First-principles data

[DFT (PBE)] ZrNb2C3 (space group Immm): volume = 11.8 Å³/atom
[DFT (PBE)] ZnCuCo4S8 (space group F-43m): volume = 15.6 Å³/atom
[SevenNet-0 (machine-learned potential)] PdNiGe2 (space group Pmn21): volume = 15.1 Å³/atom
[PET-OMat-S (machine-learned potential)] Zr2CoNiIn (space group Cmmm): volume = 17.2 Å³/atom
[PBE+D3(BJ)] CrMn2O6 (space group Cmce): volume = 11.0 Å³/atom
[MACE-MPA-0 (machine-learned potential)] ZrFe6Si6 (space group P6/mmm) (remark: not the ground state): volume = 12.2 Å³/atom
[DFT (PBEsol)] c-boron nitride: volume = 5.9 Å³/atom [measured: volume 5.91 Å³/atom (diffraction)]
[DFT (PBEsol)] ordered CdTe0.5S0.5 (space group P-4m2): volume = 29.1 Å³/atom
[DFT (PBE)] InGaNAs (space group P3m1): volume = 19.7 Å³/atom
[rev-vdW-DF2] TiCrCl6 (space group R3): volume = 22.9 Å³/atom
[DFT (PBEsol)] Ta2W2C3N (space group Fmm2): volume = 10.6 Å³/atom
[MACE-MPA-0 (machine-learned potential)] LaZn3O4 (space group P-43m): volume = 14.9 Å³/atom
[rigid-ion Morse (force field)] magnesium metasilicate (MgSiO3) (space group C2/m): volume = 10.2 Å³/atom [measured: MgSiO3 (Pbca): volume 10.42 Å³/atom (diffraction)]
[DFT (PBEsol)] Pt6TaGeSi (space group P-6): volume = 15.4 Å³/atom
[PET-OMAD-S (machine-learned potential)] hafnium monosilicide (HfSi) (space group P63/mmc): volume = 19.3 Å³/atom [measured: HfSi (Pnma): volume 16.97 Å³/atom (diffraction)]
[rigid-ion Morse (force field)] SiO2 (space group I-4) (remark: doubtful): volume = 16.0 Å³/atom [measured: SiO2 (P3221): volume 12.56 Å³/atom (diffraction)]
[PET-OMat-S (machine-learned potential)] BaMg2Sb2 (space group P4/nmm): volume = 30.8 Å³/atom [measured: BaMg2Sb2 (P-3m1): volume 31.92 Å³/atom (diffraction)]
[PET-OMAD-S (machine-learned potential)] Ta5Nb (space group P2/m): volume = 17.7 Å³/atom
[r²SCAN+D3(BJ)] MoSSe (space group Cm): volume = 19.2 Å³/atom
[DFT (LDA)] ordered CdSe0.75S0.25 (space group P-43m): volume = 26.7 Å³/atom
[SevenNet-0 (machine-learned potential)] Bi3SbSn4O14 (space group R-3m): volume = 13.9 Å³/atom
[DFT (PBEsol)] barium selenite (BaSeO3) (space group P21/m): volume = 17.0 Å³/atom
[PET-OMAD-S (machine-learned potential)] ordered Sn0.1Si0.4Ge0.5 (space group Imm2): volume = 22.5 Å³/atom
[SevenNet-0 (machine-learned potential)] silver pertechnetate (AgTcO4) (space group I41/a): volume = 14.6 Å³/atom [measured: volume 13.84 Å³/atom (100 K, diffraction)]